{"compound": "LiSrTa2O7H", "space_group": "Ama2", "method": "HSE06 with spin-orbit coupling", "CBM spin splitting (HSE06) [meV]": 0.000, "energy gap E_g from the HSE06 hybrid functional with spin–orbit interaction [eV]": 3.86, "VB-edge spin splitting Δ_v from HSE06 [meV]": 0.000, "α_R (CBM, HSE06) [eV Å]": 0.02, "linear spin-splitting coefficient at the valence band maximum (HSE06) [eV Å]": 0.01, "HSE06+SOC band gap indirectness (E_dir − E_g) [eV]": 0.00}
{"compound": "CdCa2As2", "space_group": "Cmc21", "method": "HSE06 with spin-orbit coupling", "CBM spin splitting (HSE06) [meV]": 0.000, "energy gap E_g from the HSE06 hybrid functional with spin–orbit interaction [eV]": 1.49, "fraction of the valence-band-edge spin texture along a single axis (HSE06) [%]": 83, "VB-edge spin splitting Δ_v from HSE06 [meV]": 1, "Δ_SO (HSE06+SOC) [eV]": 0.277, "α_R (CBM, HSE06) [eV Å]": 0.01, "observed": "band gap = 1.0 eV (UV/vis absorption)"}
{"compound": "ordered In0.5Al0.5PSe4", "space_group": "P222", "method": "HSE06 with spin-orbit coupling", "CBM spin splitting (HSE06) [meV]": 2, "energy gap E_g from the HSE06 hybrid functional with spin–orbit interaction [eV]": 2.41, "VB-edge spin splitting Δ_v from HSE06 [meV]": 1, "α_R (CBM, HSE06) [eV Å]": 0.04, "HSE06 Rashba coefficient α_R at the VBM [eV Å]": 0.04, "HSE06+SOC band gap indirectness (E_dir − E_g) [eV]": 0.01}
{"compound": "Bi3La2Te3I9", "space_group": "Cm", "method": "HSE06 with spin-orbit coupling", "CBM spin splitting (HSE06) [meV]": 147, "linear spin-splitting coefficient at the conduction band minimum (HSE06) [eV Å]": 1.90, "Rashba-like share of the spin pattern at the bottom of the conduction band (HSE06 hybrid functional) [%]": 99, "uniaxial spin fraction at the CB edge (HSE06) [%]": 50, "overall weight of one spin axis in the CB-edge spin texture with the HSE06 hybrid functional [%]": 50, "HSE06 VBM valley splitting [meV]": 0.000}
{"compound": "WTa2Bi2K2O12", "space_group": "R-3", "method": "HSE06 with spin-orbit coupling", "CBM spin splitting (HSE06) [meV]": 0.000, "energy gap E_g from the HSE06 hybrid functional with spin–orbit interaction [eV]": 3.49, "VB-edge spin splitting Δ_v from HSE06 [meV]": 0.000, "α_R (CBM, HSE06) [eV Å]": 0.00, "linear spin-splitting coefficient at the valence band maximum (HSE06) [eV Å]": 0.00, "HSE06+SOC band gap indirectness (E_dir − E_g) [eV]": 0.00}
{"compound": "GaHTe", "space_group": "Cmc21", "method": "HSE06 with spin-orbit coupling", "CBM spin splitting (HSE06) [meV]": 25, "energy gap E_g from the HSE06 hybrid functional with spin–orbit interaction [eV]": 2.83, "VB-edge spin splitting Δ_v from HSE06 [meV]": 0.000, "HSE06 Rashba coefficient α_R at the VBM [eV Å]": 0.02, "HSE06+SOC band gap indirectness (E_dir − E_g) [eV]": 0.30, "HSE06 VBM valley splitting [meV]": 0.000}
{"compound": "rhombohedral perovskite caesium germanium iodide", "method": "HSE06 with spin-orbit coupling", "CBM spin splitting (HSE06) [meV]": 13, "α_R (CBM, HSE06) [eV Å]": 0.59, "uniaxial spin fraction at the CB edge (HSE06) [%]": 50, "overall weight of one spin axis in the CB-edge spin texture with the HSE06 hybrid functional [%]": 50, "HSE06 VBM valley splitting [meV]": 0.000, "HSE06+SOC band gap indirectness (E_dir − E_g) [eV]": 0.00}
{"compound": "ZnNa4TeO6", "space_group": "C2", "method": "HSE06 with spin-orbit coupling", "CBM spin splitting (HSE06) [meV]": 0.000, "energy gap E_g from the HSE06 hybrid functional with spin–orbit interaction [eV]": 4.09, "VB-edge spin splitting Δ_v from HSE06 [meV]": 11, "α_R (CBM, HSE06) [eV Å]": 0.00, "HSE06+SOC band gap indirectness (E_dir − E_g) [eV]": 0.07, "HSE06 VBM valley splitting [meV]": 11}